Crystal & Space group & Theory & Average volume per atom [Å^3/atom] & observed \\
\hline
tetragonal Cs$_{3}$F$_{8}$Pa & I4/mmm & DFT-r2SCAN & 22.3 & - \\
monoclinic MnNbS$_{4}$ & P2/m & r2SCAN+rVV10 & 19.9 & - \\
triclinic Cr$_{2}$F$_{12}$Mg & P$\bar{1}$ & r2SCAN+U+rVV10 & 11.7 & - \\
tetragonal GeTi$_{2}$ & P4/nmm & DFT-r2SCAN & 16.4 & - \\
monoclinic Cu$_{4}$Sr$_{3}$Zn$_{7}$ & C2/m & DFT-r2SCAN & 19.7 & - \\
monoclinic C$_{12}$H$_{18}$Br$_{2}$ & P2$_{1}$/c & r2SCAN+rVV10 & 9.0 & - \\
monoclinic HoP$_{5}$ (holmium pentaphosphide) & P2$_{1}$/m & DFT-r2SCAN & 20.2 & - \\
monoclinic Pb$_{2}$Sn$_{3}$SrTe$_{6}$ & C2/m & r2SCAN+rVV10 & 33.6 & - \\
Tb$_3$Mn$_3$Ga$_2$Si (terbium manganese gallium silicide) & P-62m & DFT-r2SCAN & 20.2 & volume 20.09 Å³/atom (diffraction) \\
trigonal AlPdPtY & P$\bar{3}$m1 & DFT-r2SCAN & 18.7 & - \\
ScHfCu6 & Pmm2 & DFT-r2SCAN & 13.9 & - \\
tetragonal CaCuNiP$_{2}$ & I$\bar{4}$m2 & DFT-r2SCAN & 14.6 & - \\
hexagonal MnTe$_{2}$Y$_{6}$ & P$\bar{6}$2m & r2SCAN+rVV10 & 27.5 & - \\
trigonal Ge$_{2}$O$_{7}$Pb$_{2}$Tl$_{2}$ & P$\bar{3}$m1 & DFT-r2SCAN & 18.2 & - \\
Hf3Rh2Al3 & P-62m & DFT-r2SCAN & 17.9 & - \\
CrFe14Ir & Cmmm & DFT-r2SCAN & 12.0 & - \\
LiAcPH & P4/nmm & DFT-r2SCAN & 18.5 & - \\
monoclinic GaGeHf$_{2}$ & P2$_{1}$/m & DFT-r2SCAN & 18.2 & - \\
cubic Ca$_{4}$Ni & Pm$\bar{3}$m & DFT-r2SCAN & 34.7 & - \\
monoclinic AgBr$_{6}$Ta & C2/m & r2SCAN+rVV10 & 29.5 & - \\
tetragonal Au$_{2}$Nb$_{2}$V & I4/mmm & DFT-r2SCAN & 16.8 & - \\
orthorhombic Ga$_{2}$RhZn & Cmcm & DFT-r2SCAN & 15.0 & - \\
monoclinic CeK$_{3}$Pu$_{2}$Se$_{6}$ & C2/m & r2SCAN+rVV10 & 30.4 & - \\
rhombohedral Er$_{3}$K$_{4}$Te$_{8}$Tm & R$\bar{3}$m & r2SCAN+rVV10 & 34.2 & - \\
Ta2TeSe3 & P-6m2 & r2SCAN+rVV10 & 23.6 & - \\
TbErW$_2$N$_6$ (terbium erbium tungsten nitride) & C2/c & DFT-r2SCAN & 14.8 & - \\
Na2AcIrO6 & P21/c & DFT-r2SCAN & 13.8 & - \\
K2Ag2SnS4 & P2/c & r2SCAN+rVV10 & 24.7 & - \\
tetragonal AlMoTaTi & P4mm & DFT-r2SCAN & 16.4 & - \\
monoclinic Ba$_{2}$KLaS$_{4}$ & P2/m & r2SCAN+rVV10 & 30.1 & - \\
triclinic Au$_{7}$PtZn$_{4}$ & P$\bar{1}$ & DFT-r2SCAN & 17.1 & - \\
triclinic B$_{2}$BiMnO$_{6}$ & P$\bar{1}$ & r2SCAN+U & 10.9 & - \\